First-principles data

At the PBE+D3(BJ) level, a 2D sheet of HfSnS₄ (space group C2/m) (2L) shows a valence band maximum below the vacuum level of 6.51 eV.

According to HSE06@PBE, orthorhombic magnesium silicon nitride (010) (16.2 Å thick layer) has a valence band maximum below the vacuum level of 6.43 eV.

At the DFT (r2SCAN) level, a 2D sheet of MoSSe (space group P-3m1) (3L) (remark: doubtful) shows a valence band maximum below the vacuum level of 4.77 eV.

According to HSE06@PBE, the (100) surface of ZnO (space group P42/mnm) (5.5 Å film) has a valence band maximum below the vacuum level of 6.96 eV. When ZnO (P63mc) is measured, the ionisation energy is 7.3 eV (n-type, depends on adsorbed gases).

At the DFT (PBE) level, silicon (001) (space group C2/m) (11.1 Å thick hydrogen-passivated film) shows a valence band maximum below the vacuum level of 5.00 eV.

At the r²SCAN+D3(BJ) level, a 2D sheet of InGaSe₂ (space group R3m) (4L) (remark: doubtful) shows a valence band maximum below the vacuum level of 5.90 eV.

At the r²SCAN+rVV10 level, a 2D sheet of antimony selenide (space group Pnma) (1 monolayer) shows a valence band maximum below the vacuum level of 5.35 eV. Experiment gives Sb2Se3 (orthorhombic, Pbnm setting, Pnma) an ionisation energy of 5.13 eV ((100) face, XPS valence band edge and secondary electron cut-off).

At the PBE+D3(BJ) level, zinc-blende gallium phosphide (110) (space group F-43m) (13.5 Å thick layer) shows a valence band maximum below the vacuum level of 5.33 eV. In experiments on it, the ionisation energy is 6.01 eV ((110) face).

At the DFT (PBEsol) level, cubic rubidium borohydride (001) (space group F-43m) (17.4 Å thick layer) shows a valence band maximum below the vacuum level of 6.41 eV.

According to PBE+D3(BJ), Sn₃Ge (11-20) (space group P3m1) (9.1 Å thick hydrogen-passivated film) has a valence band maximum below the vacuum level of 4.76 eV.

According to hybrid DFT (HSE06), a 2D sheet of CdI2-type hafnium disulfide (2L) has a valence band maximum below the vacuum level of 6.89 eV.

At the DFT (PBEsol) level, a sheet of Bi2Sb4Se9 shows a valence band maximum below the vacuum level of 5.50 eV.

At the DFT-LDA level, Pb₅S₂Se₃ (110) (space group C2/m) (8.2 Å thick layer) shows a valence band maximum below the vacuum level of 4.76 eV.

According to r²SCAN+rVV10, a 2D sheet of boron nitride (space group P-6m2) (2L) (remark: doubtful) has a valence band maximum below the vacuum level of 6.09 eV.

According to DFT (PBE), Al₂GeSiO₇ (010) (space group Cm) (3.9 Å thick layer) has a valence band maximum below the vacuum level of 5.63 eV.

According to HSEsol, the (110) surface of ZnSnSb2 (space group I-42d) (4.4 Å film) has a valence band maximum below the vacuum level of 5.25 eV.